compound	space group	system	experiment	functional	remark	average volume per atom [Å³/atom]
VCl2	C2/m	-	-	PBE+D3(BJ)	-	20
tetragonal LaYAl2O6	P4/mmm	-	-	LDA	-	10
orthorhombic Ti4CoAl7	Imm2	-	-	EAM (force field)	-	17
ilmenite-type MgGeO3	R-3	-	volume 9.67 Å³/atom (diffraction)	rigid-ion Morse (force field)	-	10
4H-C	-	ε_[0001] = +1.6%, uniaxial	unstrained C (Fd-3m): volume 5.67 Å³/atom (diffraction)	Tersoff (force field)	-	6
Hf2Nb2Mo2C5	Cm	+1.6% biaxial strain in the (001) plane	-	r2SCAN	-	13
tetragonal Ni2RhAl3	P4/mmm	-	-	PBEsol	-	12
tetragonal PbTiO2Te	P4mm	-	-	SevenNet-l3i5 (machine-learned potential)	-	20
orthorhombic Sn	Imma	-	Sn (I41/amd): volume 27.05 Å³/atom (diffraction)	r2SCAN	-	28
MgGeN2	R3m	-	-	r2SCAN	-	12
tetragonal YTiO2S	P4/mmm	-	-	PBE	-	15
rhombohedral ordered Cd0.5Hg0.5Se	R3m	-	-	PBE	-	30
trigonal BiTe	P-3m1	+1.6% (0001) biaxial strain	unstrained BiTe (P-3m1): volume 33.94 Å³/atom (diffraction)	PBE+D3(BJ)	-	34
layered hexagonal AlN	-	+0.75% (10-10) biaxial strain	unstrained AlN (P63mc): volume 10.43 Å³/atom (diffraction)	PBE	-	10
TaNb5P6	R32	at 3 GPa	-	r2SCAN	-	16
tetragonal ordered Sr0.5Ca0.5HfO3	P4/mmm	-	-	PBE+U	-	14
PdCrO2	C2/m	-	-	PET-OMat-S (machine-learned potential)	doubtful: it relaxed to a cell whose proportions differ from the given one's by over 8%	12
trigonal HfSi3C2Ge2	P3m1	3 GPa	-	PET-OMat-S (machine-learned potential)	-	15
CdZnGa4O8	F-43m	-	-	GFN1-xTB (tight binding)	-	12
Ca3Fe2Zn2P4	C2/m	-	-	PBE	-	19
GeSi4C4Sn	Imm2	+1% biaxial strain in the (001) plane	-	GFN1-xTB (tight binding)	-	13
Zr6TiGeO16	C2	-2.4% biaxial strain in the (001) plane	-	r2SCAN	-	11
tetragonal VCoNiSi	I-4m2	16 GPa	-	MACE-MPA-0 (machine-learned potential)	-	11
monoclinic ordered MoS1.25Se0.75	Pm	Pm chemical order, 55% hetero-pairs	-	GFN1-xTB (tight binding)	doubtful: it relaxed to a cell whose proportions differ from the given one's by over 8%	19
monoclinic HfSiO4	C2	-	HfSiO4 (I41/amd): volume 10.73 Å³/atom (diffraction)	PBEsol	-	20
tetragonal Al3AsSb2	I-4m2	-	-	PET-OMat-S (machine-learned potential)	-	28
GeZr2O6	C222	-	-	rigid-ion Morse (force field)	-	24
CdTe	-	3 GPa	CdTe (F-43m) at ambient pressure: volume 34.01 Å³/atom (diffraction)	PBE	-	34
monoclinic ordered Hf0.6Zr0.4N	C2/m	ε_[100] = -3%, uniaxial	-	PBE	-	12
tetragonal V2CN	P4/mmm	-2.4% (110) biaxial strain	-	GFN1-xTB (tight binding)	-	8
tetragonal Fe3PtNi2	P4/mmm	-	-	PBE	-	12
beta-PbO2	-	-	volume 13.87 Å³/atom (diffraction)	LAK	-	15